Calculated properties

We ran HSE06@PBE on orthorhombic PbLi₂O₃ (space group Cmc2₁) (on the lattice of Li2GeO3) and found that its computed smallest direct gap is 2.368 eV.
We ran HSE06+D3(BJ) on HfO3 (space group Cmcm) (-1% biaxial strain in the (010) plane) and found that its computed smallest direct gap is 5.526 eV and its median of the energy distribution of optical transitions is 12.04 eV.
We ran SCAN on tetragonal Be₄KAs₃ (space group P4/mmm) and found that its computed smallest direct gap is 1.161 eV.
We ran DFT-r2SCAN on orthorhombic Ga₄BaO₇ (space group Pmn2₁) (+0.5% biaxial strain in the (001) plane) and found that its computed smallest direct gap is 3.398 eV.
When K3In2Br5 (space group I4/mmm) (-1.2% biaxial strain in the (100) plane) is calculated with DFT-HSE06, the computed smallest direct gap is 2.321 eV.
When tetragonal Al₂InAg₃Se₆ (space group I4̄) (at 6 GPa) is calculated with DFT-HSE06, the computed smallest direct gap is 2.026 eV.
We ran DFT-HSE06 on monoclinic GaIn₃TeS₃ (space group Pm) (-0.5% biaxial strain in the (001) plane) and found that its computed smallest direct gap is 1.966 eV.
When orthorhombic ordered Sc₀.₂Al₀.₈N (space group Immm) (-3.6% biaxial strain in the (001) plane, other dimensions held) is calculated with DFT-HSE06, the computed smallest direct gap is 2.932 eV and the median of the energy distribution of optical transitions is 10.65 eV. In the lab, Sc0.2Al0.8N (wurtzite, P63mc) shows a band gap of 5.4 eV (film, optical absorption).
When orthorhombic CS₂ (space group Pbcn) (at 2 GPa) is calculated with vdW-DF3-opt1, the computed smallest direct gap is 2.278 eV.
When AgRbLi2Te2 (space group P4mm) is calculated with ωB97X, the computed smallest direct gap is 5.394 eV.
We ran WC on monoclinic Zn₆Mg₂SeSTe₆ (space group Cm) (on the lattice of Cd2Zn6SeSTe6) and found that its computed smallest direct gap is 1.258 eV.
We ran v2-sregTM on YInHf2O7 (space group Imma) and found that its computed smallest direct gap is 1.523 eV.